## (11$\bar{2}$0) KBiSe$_2$ surface (R3m, rhombohedral), d$_{slab}$ = 8.4 Å
HSE results
calculated min. direct gap: 2.507 eV
measured: bulk KBiSe2 (alloy, Fm-3m): band gap 0.84 eV (diffuse reflectance)